monoclinic Sc₄S₃O₃ (No. 5) was studied in HSE06 hybrid DFT, where its theoretical direct band gap equals 3.737 eV and its reciprocal of the direction-averaged inverse hole effective mass equals 0.657 mₑ. Within HSE06 hybrid DFT, orthorhombic ZnCaLi₂Rb₂Se₄ (No. 21) is found to have a theoretical direct band gap of 3.331 eV. Within GW (G₀W₀@HSE06), Al2SnSe (I-42d) (+1% biaxial strain in the (110) plane) is found to have a theoretical direct band gap of 1.831 eV. monoclinic Sn₃Ba₂O₈ (No. 12) ((001)-plane biaxial strain: -0.75%) was studied in HSE06 hybrid DFT, where its theoretical direct band gap equals 4.488 eV, its E(ε) − E(0) equals 0.786 meV/atom and its mean in-plane stress σ∥ (positive = tensile) equals -1.047 GPa. tetragonal Ga₂CO (No. 115) was studied in HSE06 hybrid DFT, where its theoretical direct band gap equals 1.957 eV. Within HSE06 hybrid DFT, monoclinic CdLiRbO₂ (No. 12) ((001)-plane biaxial strain: +1%) is found to have a theoretical direct band gap of 2.655 eV. orthorhombic AlGa₂In₃P₆ (No. 21) (in the In₃Ga₂AlAs₆ lattice) was studied in r2SCANh, where its theoretical direct band gap equals 1.405 eV. Within DD-r2SCANH, HfAuAl (F-43m) (+1% biaxial strain in the (001) plane) is found to have a theoretical direct band gap of 1.099 eV. monoclinic La₄S₂TeSeH₄ (No. 12) ((010)-plane biaxial strain: -0.75%) was studied in DSH+SOC, where its theoretical direct band gap equals 2.955 eV. Within DFT (PBEsol), trigonal Ca₃S₂Se (No. 164) ((101̄0)-plane biaxial strain: -3.6%, cell clamped out of plane) is found to have a theoretical direct band gap of 2.480 eV. tetragonal AlLi₂BSe₄ (No. 82) was studied in DFT (PBEsol), where its theoretical direct band gap equals 2.438 eV. Within HSE06 hybrid DFT, CsCl-type KH ((001)-plane biaxial strain: +1.2%) is found to have a theoretical direct band gap of 4.744 eV, an E(ε) − E(0) of 0.722 meV/atom and a mean in-plane stress σ∥ (positive = tensile) of 0.604 GPa. tetragonal Cu₂MgGeTe₄ (No. 121) (at 6 gigapascals) was studied in DFT (PBEsol), where its theoretical direct band gap equals 0.312 eV. In experiments on unstrained MgTe (F-43m), the band gap is 3.6 eV. zinc-blende MgTe (in the MnTe lattice) was studied in rev-vdW-DF2, where its theoretical direct band gap equals 2.721 eV. MgB2GeO6 (R-3) (+4.5% biaxial strain in the (11-20) plane) was studied in HISS+SOC, where its theoretical direct band gap equals 7.162 eV. Ga2Al3P2Sb3 (R3m) (at 3 GPa) was studied in r2SCAN+SOC, where its theoretical direct band gap equals 0.660 eV. Within HSEsol+SOC, rhombohedral ordered Ge₀.₆Si₀.₄ (No. 166) is found to have a theoretical direct band gap of 1.330 eV. monoclinic HfCd₂O₄ (No. 12) ((001)-plane biaxial strain: +2.25%, cell clamped out of plane) was studied in DFT-LDA, where its theoretical direct band gap equals 1.728 eV. Within HSE06 hybrid DFT, triclinic InLiNa₂Br₂Cl₄ (No. 1) (under uniaxial strain of +0.8% in the [100] direction) is found to have a theoretical direct band gap of 4.651 eV. Within vdW-DF, pyrochlore-type Sc₂Si₂O₇ is found to have a theoretical direct band gap of 3.747 eV. RbNa2AgO2 (Pnnm) was studied in HSE06 hybrid DFT, where its theoretical direct band gap equals 3.178 eV. rhombohedral ordered Hg₀.₂Zn₀.₈S₀.₂Se₀.₈ (No. 160) ((101̄0)-plane biaxial strain: +0.5%) was studied in HSE06 hybrid DFT, where its theoretical direct band gap equals 1.140 eV, its E(ε) − E(0) equals 0.394 meV/atom and its mean in-plane stress σ∥ (positive = tensile) equals 0.532 GPa. SrPbSb2O4Cl2 (Amm2) was studied in HSE06 hybrid DFT, where its theoretical direct band gap equals 3.839 eV. orthorhombic Zr₂CaSeO₈ (No. 65) was studied in HISS, where its theoretical direct band gap equals 4.639 eV, its reciprocal of the direction-averaged inverse hole effective mass equals 2.290 mₑ, its Voigt–Reuss–Hill shear modulus equals 101.4 GPa, its isotropic Young's modulus in the Voigt–Reuss–Hill (VRH) scheme equals 261.3 GPa, its polycrystalline Poisson's ratio ν (Hill average) equals 0.289 and its longitudinal sound velocity vl (polycrystalline) equals 8.246 km/s.